Calculated properties

CaF2-type PtAl2 by r2SCAN meta-GGA => electronic density of states near the Fermi level (within about 0.2 eV) 0.377 states/eV per atom, mean Fermi speed 10.38 10⁵ m/s
Co2PdSi2 in P4/mbm by HSE06 hybrid DFT => electronic density of states near the Fermi level (within about 0.2 eV) 0.358 states/eV per atom
La2AgCd3 in P-6m2 by r2SCAN meta-GGA => electronic density of states near the Fermi level (within about 0.2 eV) 0.710 states/eV per atom, Drude ħω_p (rms average over x, y and z) 3.556 eV, ħω_p,ab 3.292 eV, Drude plasma energy ħω_p along the c axis 4.032 eV, product of resistivity and electron mean free path, averaged over directions 17.52 10⁻¹⁶ Ω m², in-plane ρλ product 21.40 10⁻¹⁶ Ω m²
Ga2NAs in R3m by DFT (PBEsol) => electronic density of states near the Fermi level (within about 0.2 eV) 0.141 states/eV per atom
HfAuZn2 in F-43m by rSCAN => electronic density of states near the Fermi level (within about 0.2 eV) 0.313 states/eV per atom, mean Fermi speed 7.492 10⁵ m/s
MgLaScCd in F-43m, uniaxial [100] strain of +1% by HSE06 hybrid DFT => electronic density of states near the Fermi level (within about 0.2 eV) 0.853 states/eV per atom, mean Fermi speed 3.104 10⁵ m/s, total energy per atom referenced to zero strain 0.598 meV atom⁻¹, axial stress under uniaxial loading (tensile positive) 0.723 GPa
ordered Ta0.5Nb0.5W in P2/m by HSE06 hybrid DFT => electronic density of states near the Fermi level (within about 0.2 eV) 0.643 states/eV per atom, mean Fermi speed 6.135 10⁵ m/s
Pt3Cd in Pm-3m, under biaxial strain of +0.8% in the (001) plane by DFT-LDA => electronic density of states near the Fermi level (within about 0.2 eV) 0.877 states/eV per atom, mean Fermi speed 4.483 10⁵ m/s, total energy per atom referenced to zero strain 1.195 meV atom⁻¹, mean in-plane normal stress in the tension-positive convention 1.363 GPa
TaRh2 in Cmmm by r2SCAN+SOC => electronic density of states near the Fermi level (within about 0.2 eV) 0.446 states/eV per atom
YZn2Ga2 in I4/mmm by N12 => electronic density of states near the Fermi level (within about 0.2 eV) 0.244 states/eV per atom
TiTe2 in P6_3/mmc by DFT-LDA => electronic density of states near the Fermi level (within about 0.2 eV) 0.836 states/eV per atom
Nb5Mo3 in P4/mmm, -1% biaxial strain in the (100) plane by WC => electronic density of states near the Fermi level (within about 0.2 eV) 0.752 states/eV per atom
Ti6PtAg in Pm-3 by optB88-vdW (remark: doubtful: the average over energy may be far from the value at the Fermi level itself, and can even change the other way) => electronic density of states near the Fermi level (within about 0.2 eV) 1.262 states/eV per atom
SrLaAu2P2 in P-3m1, uniaxial [11-20] strain of -1.2% by r2SCAN+rVV10+SOC => electronic density of states near the Fermi level (within about 0.2 eV) 0.330 states/eV per atom, total energy per atom referenced to zero strain 1.465 meV atom⁻¹, axial stress under uniaxial loading (tensile positive) -1.748 GPa
ZrIr2As2 in I4/mmm, using the ZrCo2As2 cell parameters by HSE06 hybrid DFT => electronic density of states near the Fermi level (within about 0.2 eV) 0.480 states/eV per atom
Ag3HF2 in P-3m1 by r2SCAN meta-GGA => electronic density of states near the Fermi level (within about 0.2 eV) 0.071 states/eV per atom
ordered Sn0.25Si0.25Ge0.5 in R3m, 2 GPa by PBEsol+SOC => electronic density of states near the Fermi level (within about 0.2 eV) 0.056 states/eV per atom
ZrHf2Se4Te2 in P3m1 by r2SCAN+D3(BJ) => electronic density of states near the Fermi level (within about 0.2 eV) 0.139 states/eV per atom
NiSi2 in Fm-3m, ε_biax = +2% in the (001) plane, all other strains zero by r2SCAN meta-GGA => electronic density of states near the Fermi level (within about 0.2 eV) 0.279 states/eV per atom, mean Fermi speed 6.827 10⁵ m/s, Drude ħω_p (rms average over x, y and z) 5.489 eV, ħω_p,ab 5.529 eV, Drude plasma energy ħω_p along the c axis 5.409 eV, product of resistivity and electron mean free path, averaged over directions 13.56 10⁻¹⁶ Ω m² [measured: unstrained NiSi2 (Fm-3m): plasma energy 4.6 eV (Drude fit to optical constants); unstrained NiSi2 (Fm-3m): plasma energy 4.6 eV]
hcp Cd, 3 GPa by optB86b-vdW => electronic density of states near the Fermi level (within about 0.2 eV) 0.240 states/eV per atom, mean Fermi speed 13.23 10⁵ m/s, Drude ħω_p (rms average over x, y and z) 8.032 eV, ħω_p,ab 7.656 eV, Drude plasma energy ħω_p along the c axis 8.735 eV, product of resistivity and electron mean free path, averaged over directions 11.99 10⁻¹⁶ Ω m²
GaAs in P63/mmc by HSE06 hybrid DFT => electronic density of states near the Fermi level (within about 0.2 eV) 0.315 states/eV per atom, mean Fermi speed 10.79 10⁵ m/s
ZrZnGa in C2/m by DFT (PBEsol) => electronic density of states near the Fermi level (within about 0.2 eV) 0.335 states/eV per atom, G_H 75.95 GPa, aggregate Young's modulus Y (VRH) 189.1 GPa, Drude ħω_p (rms average over x, y and z) 3.312 eV, product of resistivity and electron mean free path, averaged over directions 22.15 10⁻¹⁶ Ω m², Hill-averaged Poisson ratio 0.245
MoP2 in C2/m, under biaxial strain of +1.5% in the (001) plane by HSE06 hybrid DFT => electronic density of states near the Fermi level (within about 0.2 eV) 0.147 states/eV per atom, total energy per atom referenced to zero strain 7.902 meV atom⁻¹, mean in-plane normal stress in the tension-positive convention 5.702 GPa
Hf2SiN in P6_3/mmc by HSE12s => electronic density of states near the Fermi level (within about 0.2 eV) 0.292 states/eV per atom
MnFeO3 in R3 by MS1 => electronic density of states near the Fermi level (within about 0.2 eV) 0.503 states/eV per atom, spin polarization near the Fermi level -1.54 %, largest local spin magnetic moment μ_spin 3.818 μ_B
Ca2Pd3Cu in R-3m, using the Ca2Pd3Ag cell parameters by r2SCAN meta-GGA => electronic density of states near the Fermi level (within about 0.2 eV) 0.396 states/eV per atom, Drude ħω_p (rms average over x, y and z) 4.274 eV, ħω_p,ab 4.043 eV, Drude plasma energy ħω_p along the c axis 4.702 eV, product of resistivity and electron mean free path, averaged over directions 17.17 10⁻¹⁶ Ω m², in-plane ρλ product 18.93 10⁻¹⁶ Ω m²
IrRhZnGa in F-43m, under biaxial strain of -1.5% in the (110) plane by optB86b-vdW => electronic density of states near the Fermi level (within about 0.2 eV) 0.251 states/eV per atom, mean Fermi speed 8.901 10⁵ m/s, total energy per atom referenced to zero strain 8.007 meV atom⁻¹, mean in-plane normal stress in the tension-positive convention -6.269 GPa
NbB2 in Pmmn, using the WB2 cell parameters by r2SCAN+SOC => electronic density of states near the Fermi level (within about 0.2 eV) 0.565 states/eV per atom
TiCo2Ni in P4/mmm by DFT (PBEsol) => electronic density of states near the Fermi level (within about 0.2 eV) 0.934 states/eV per atom, mean Fermi speed 2.384 10⁵ m/s, spin polarization near the Fermi level -53.96 %, G_H 108.2 GPa, aggregate Young's modulus Y (VRH) 278.2 GPa, elastic stiffness constant C11 309.1 GPa
Pb2GeSn in P-4m2 by DFT (PBEsol) => electronic density of states near the Fermi level (within about 0.2 eV) 0.203 states/eV per atom, mean Fermi speed 6.899 10⁵ m/s, G_H 16.01 GPa, aggregate Young's modulus Y (VRH) 42.10 GPa, elastic stiffness constant C11 62.36 GPa, elastic stiffness constant C12 20.67 GPa
V3Ga in Pm-3n, using the Nb3Ga cell parameters by AM05 => electronic density of states near the Fermi level (within about 0.2 eV) 1.585 states/eV per atom, spin polarization near the Fermi level -37.37 %, largest local spin magnetic moment μ_spin 0.528 μ_B
antiperovskite Sc3InN, -3% axial strain along [111] at fixed cross-section by DFT-LDA => electronic density of states near the Fermi level (within about 0.2 eV) 0.423 states/eV per atom, total energy per atom referenced to zero strain 12.37 meV atom⁻¹, axial stress under uniaxial loading (tensile positive) -7.951 GPa